| Compound | Space group | System | Theory | Remark | Result | lab value |
|---|---|---|---|---|---|---|
| trigonal Al1 B5 N6 | P3m1, No. 156 | - | r2SCAN+D3(BJ) | - | computed E_g 3.87 eV | - |
| tetragonal Br1 I2 Pb1 Rb1 | P4/mmm, No. 123 | at 1 GPa | SCAN | - | volume 44.7 Å³/atom | - |
| rhombohedral Cd1 Hg1 Se1 Te1 | R3m, No. 160 | - | DFT-PBE | doubtful | C44 11.59 GPa; polycrystalline Poisson's ratio ν (Hill average) 0.350; longitudinal wave velocity of the polycrystalline aggregate 2.921 km s⁻¹; polycrystalline shear wave velocity 1.404 km s⁻¹; θ_D from the mean sound velocity 145.8 K | - |
| rhombohedral indium monosulfide | R3m, No. 160 | - | HSE06@PBE | - | computed E_g 1.55 eV | InS (Pnnm): band gap 1.9 eV (single crystal, 300 K, optical measurements) |
| trigonal C1 Hf1 N1 Zr1 | P3m1, No. 156 | +2.4% uniaxial strain along [1-100] | DFT (r2SCAN) | - | electronic density of states near the Fermi level (within about 0.2 eV) 0.294 states/eV per atom; mean carrier speed at the Fermi energy 5.419 10⁵ m/s; total energy per atom referenced to zero strain 8.989 meV atom⁻¹; uniaxial stress σ (positive in tension) 9.755 GPa | - |
| BiTaS2 | R-3m | - | DFT-PBE | - | electronic density of states near the Fermi level (within about 0.2 eV) 0.647 states/eV per atom; mean carrier speed at the Fermi energy 4.267 10⁵ m/s | - |
| trigonal Cd1 Mg2 O6 Zn3 | P3m1, No. 156 | - | DFT-PBE | - | cell length a 3.340 Å; unit-cell edge length c 16.18 Å; theoretical density 4.812 g/cm³; mean distance to the closest neighbouring atom 2.011 Å; minimum first-shell distance around Cd 2.165 Å; longest Cd–neighbour distance in the first coordination sphere 2.257 Å | - |
| bcc cobalt | - | - | DFT-PBEsol | - | cell length a 2.767 Å; theoretical density 9.243 g/cm³; mean distance to the closest neighbouring atom 2.396 Å; shortest interatomic distance involving Co 2.396 Å | a = 2.827 Å (bcc); Co (α, hcp, P63/mmc): density 8.9 g/cm³ (293 K) |